DFT results

Calculations on tetragonal Cd<sub>2</sub>N<sub>2</sub>Zn in I4/mmm with LDA (remark: doubtful: it includes the strain energy of another functional's geometry) yield a formation enthalpy of 0.31 eV/atom. With HSE06, we obtain for AgBi2S3Br in P21/m (-1.2% uniaxial strain along [100]) a computed minimum direct band gap of 1.974 eV. Calculations on orthorhombic AgGaMg<sub>2</sub>Se<sub>4</sub> in Pmn2<sub>1</sub> with CHGNet 0.3.0 (machine-learned potential) yield an average volume per atom of 26.4 Å³ per atom. With LDA, we obtain for trigonal Au<sub>3</sub>InSn<sub>4</sub> in P-3m1 (-0.75% biaxial strain in the (11-20) plane) an electronic DOS in a window of about ±0.4 eV centered on the Fermi energy of 0.403 states/eV per atom, an energy relative to the unstrained structure of 0.498 meV per atom and a mean biaxial stress (tension positive) of -0.433 GPa. With MACE-MPA-0 (machine-learned potential), we obtain for tetragonal C<sub>2</sub>SiW in I-42d (-2% biaxial strain in the (001) plane) an energy relative to the unstrained structure of 6.539 meV per atom and a mean biaxial stress (tension positive) of -4.458 GPa. With PBE+D3+SOC, we obtain for monoclinic As<sub>3</sub>Ga<sub>4</sub>P in Cm (-2% biaxial strain in the (001) plane) a directional harmonic mean hole mass ⟨1/m<sub>h</sub>*⟩⁻¹ of 0.145 m_e. With PBE+D2, we obtain for orthorhombic CuRh in Pmma (+2.4% uniaxial strain along [010]) an electronic DOS in a window of about ±0.2 eV centered on the Fermi energy of 1.463 states/eV per atom, a ⟨v<sub>F</sub>⟩ of 2.322 10⁵ m/s, a degree of spin polarisation around E<sub>F</sub> of -8.19 % and a maximum local spin moment of 0.502 Bohr magnetons. When unstrained LaTa3O9 (Pnma) is measured, the volume is 12.11 Å³/atom (diffraction). With PBEsol, we obtain for LaTa3O9 in C2/m (+1% uniaxial strain along [010]) an average volume per atom of 14.1 Å³ per atom. Experiment gives O2Zr (P42/nmc) a volume of 11.13 Å³/atom (diffraction). Calculations on tetragonal O<sub>2</sub>Zr in P4<sub>2</sub>/nmc with rigid-ion Morse (force field) (remark: doubtful) yield an average volume per atom of 11.0 Å³ per atom. Calculations on monoclinic GaGeSb<sub>3</sub>SnTe<sub>8</sub> in Pm (+2.4% uniaxial strain along [010]) with PBE+D3(BJ) yield an a-axis length of 7.171 Å, a unit-cell parameter b of 4.261 Å, a c-axis lattice parameter of 13.60 Å, a calculated density of 6.710 g/cm^3, a mean distance to the closest neighbouring atom of 2.921 Å and a minimum distance from Sn to its nearest neighbors of 2.999 Å. Calculations on orthorhombic Fe<sub>2</sub>Mn<sub>3</sub>Ni<sub>3</sub> in Pmmm with PBEsol (remark: doubtful) yield an average volume per atom of 10.7 Å³ per atom. Calculations on monoclinic CdO<sub>6</sub>Sn<sub>2</sub>Zn in Cm (-2.25% uniaxial strain along [001]) with PBE yield a first-shell Cd bond distance (max.) of 2.361 Å. Calculations on ilmenite-type MnO<sub>3</sub>Sn (at 5 GPa) with PBEsol+U yield a computed band gap of 0.95 eV. With PBE, we obtain for orthorhombic CaMg<sub>4</sub>O<sub>5</sub> in Immm (remark: doubtful) a lowest Γ-point phonon frequency excluding acoustic modes (imaginary reported as negative) of -83.46 1/cm. When unstrained Ga4SSe3 (alloy, P-6m2) is measured, the highest zone-centre phonon is 324.9 cm⁻¹ (300 K, Raman scattering). With SevenNet-l3i5+D3(BJ) (machine-learned potential), we obtain for trigonal Ga<sub>4</sub>SSe<sub>3</sub> in P3m1 (-3.6% biaxial strain in the (0001) plane) (remark: without LO-TO splitting) an ω<sub>max</sub>(Γ) of 322 1/cm. With PBE, we obtain for rhombohedral Al4C3 in R-3m (-2% uniaxial strain along [0001]) a computed minimum direct band gap of 1.923 eV. With LDA, we obtain for hexagonal AlB<sub>3</sub>P<sub>4</sub> in P-6m2 a directional harmonic mean hole mass ⟨1/m<sub>h</sub>*⟩⁻¹ of 0.536 m_e. With LDA, we obtain for tetragonal AlLa<sub>2</sub>O<sub>6</sub>Ru in P4/mmm (at 3 GPa) an electronic DOS in a window of about ±0.2 eV centered on the Fermi energy of 0.345 states/eV per atom. With SevenNet-0 (machine-learned potential), we obtain for trigonal C<sub>5</sub>Hf<sub>6</sub>N in P-3m1 (remark: without LO-TO splitting) an ω<sub>max</sub>(Γ) of 659 1/cm. Calculations on monoclinic Ge<sub>3</sub>Si<sub>13</sub> in Cm (+1.6% biaxial strain in the (001) plane) with GFN1-xTB (tight binding) yield a directional harmonic mean hole mass ⟨1/m<sub>h</sub>*⟩⁻¹ of 0.286 m_e, an energy relative to the unstrained structure of 5.030 meV per atom and a mean biaxial stress (tension positive) of 2.205 GPa. With SevenNet-0+D3(BJ) (machine-learned potential), we obtain for K2NiF4-type F<sub>4</sub>MnRb<sub>2</sub> an average volume per atom of 18.2 Å³ per atom. With PBE+D3, we obtain for monoclinic AuLiTe<sub>4</sub> in P2/c (on the lattice of AuAgTe4) a computed band gap of 0.00 eV. With PBEsol, we obtain for orthorhombic GePt<sub>2</sub>Si in Pmn2<sub>1</sub> a calculated density of 13.09 g/cm^3, a mean distance to the closest neighbouring atom of 2.460 Å, an a-axis length of 3.639 Å, a unit-cell parameter b of 5.708 Å, a c-axis lattice parameter of 5.994 Å and a mean distance d<sub>avg</sub> of the 10 nearest atoms from the Pt site of 2.704 Å. Calculations on monoclinic CoPtSi<sub>2</sub> in P2<sub>1</sub>/m with SevenNet-l3i5 (machine-learned potential) yield an average volume per atom of 13.5 Å³ per atom. Calculations on GaAl2N2As in Cm with PBEsol yield a formation enthalpy of -0.62 eV/atom. Calculations on rock-salt InTe (at 1 GPa) with PBEsol yield an electronic DOS in a window of about ±0.2 eV centered on the Fermi energy of 0.438 states/eV per atom and a ⟨v<sub>F</sub>⟩ of 10.58 10⁵ m/s. With PET-OMat-S (machine-learned potential), we obtain for Zr4ZnAlC2 in P-6m2 a lowest Γ-point phonon frequency excluding acoustic modes (imaginary reported as negative) of 52.90 1/cm. Calculations on orthorhombic SiSn in Pmma with LDA yield a lowest Γ-point phonon frequency excluding acoustic modes (imaginary reported as negative) of 50.36 1/cm. Calculations on rhombohedral O<sub>3</sub>ScTi in R-3c with PBE yield a calculated density of 4.212 g/cm^3, a mean distance to the closest neighbouring atom of 2.024 Å, an a-axis length of 5.411 Å, a c-axis lattice parameter of 13.13 Å and a mean distance d<sub>avg</sub> of the 6 nearest atoms from the Ti site of 2.021 Å. In experiments on OZn (P63mc), the band gap is 3.2 eV (300 K). With GW (G₀W₀@PBE), we obtain for rock-salt OZn in Fm-3m a computed minimum direct band gap of 2.940 eV. Calculations on monoclinic AsCu<sub>2</sub>Mn<sub>2</sub>Sb in P2<sub>1</sub>/m (-4.5% uniaxial strain along [100]) with PBE yield a computed band gap of 0.00 eV. With PBEsol, we obtain for PtNi2 in Immm (-3% uniaxial strain along [100]) an average volume per atom of 11.9 Å³ per atom.